At the PET-OMat-S (machine-learned potential) level, SrTiO2Se (Pmm2) (at 2.5 GPa) shows a volume of 17.5 Å3/atom.

According to LDA, silica (Cc, monoclinic) (uniaxial strain ε = -1.5% along [100]) has a calculated minimum vertical band gap of 5.424 eV. Experimentally, unstrained SiO2 (P42/mnm) has an optical gap of 8.75 eV (single crystal, 290 K, optical absorption threshold).

At the PET-OMat-S+D3(BJ) (machine-learned potential) level, rock salt barium oxide (remark: without LO-TO splitting) shows a top zone-centre optical mode of 106 1/cm. As measured, BaO (Fm-3m) has a highest zone-centre phonon of 146 cm⁻¹ (infrared TO mode).

At the r²SCAN level, Ta5W2C7 (R-3m, rhombohedral) (+0.75% equibiaxial strain in (0001)) shows an a of 3.160 Å, a c-axis length of 53.42 Å, a D_calc of 14.63 g cm⁻³, a mean nearest-neighbor separation of 2.211 Å, a shortest W–neighbor distance in the first coordination shell of 2.168 Å and a longest center-to-vertex distance in the W coordination polyhedron of 2.236 Å.

At the PBE level, FeNi3B2 (Fmm2) (+1.5% biaxial strain in the (100) plane) shows a total magnetic moment per atom of 0.38 μB per atom.

According to RPBE, rock salt hafnium carbide (Fm-3m, cubic) ((001)-plane biaxial strain: +2%, cell clamped out of plane) (remark: without LO-TO splitting) has a top zone-centre optical mode of 418 1/cm.

At the PBEsol level, ZrPdSi4 (Amm2, orthorhombic) shows a D_calc of 5.614 g cm⁻³, a mean nearest-neighbor separation of 2.565 Å, an a of 3.696 Å, a unit cell dimension b of 3.768 Å, a c-axis length of 13.16 Å and an average of the 10 shortest interatomic distances from the Pd site of 2.674 Å.

According to PBE, hafnia (P4_2/nmc, tetragonal) (pressurized to 10 GPa) has a volume of 10.7 Å3/atom. When HfO2 (P21/c) at ambient pressure is measured, the volume is 11.53 Å³/atom (diffraction).

At the SCAN level, HfZr2Si3C6 (P31m) (remark: doubtful) shows an average electron effective mass of 0.28 m0.

According to LDA, rhombohedral Sb2Se3 (R-3m) has an incompressibility of 48 GPa. As measured, Sb2Se3 (Pnma) has a bulk modulus of 30 GPa (powder, pressure-volume equation of state).

According to SevenNet-0 (machine-learned potential), TaWCo6 (P4/mmm, tetragonal) (-2.4% equibiaxial strain in (001)) has a strain energy per atom of 11.43 meV/atom and an average of the two in-plane principal stresses (tension taken as positive) of -6.975 GPa.

At the r2SCAN+D4 level, Ga4Sb3Bi (Cc, monoclinic) (remark: doubtful: it includes the strain energy of another functional's geometry) shows a configurational energy (Pm ordering taken as zero) of 0.303 meV/atom.

According to PBEsol, BaSrIrO4 (I4mm) has a volume of 14.3 Å3/atom.

According to PBEsol, tin (I4/mmm, tetragonal) has an a of 7.983 Å, a c-axis length of 4.642 Å, a D_calc of 5.330 g cm⁻³ and a mean nearest-neighbor separation of 2.824 Å. When Sn (white tin (tetragonal), I41/amd) is measured, the density is 7.31 g/cm³.

According to PBE+U, Sr2PrMn3O9 (C2/c) has an enthalpy of formation of -2.65 eV per atom.

At the HSE06 level, TiVO4 (I4_1md, tetragonal) shows a total magnetic moment per atom of 0.17 μB per atom.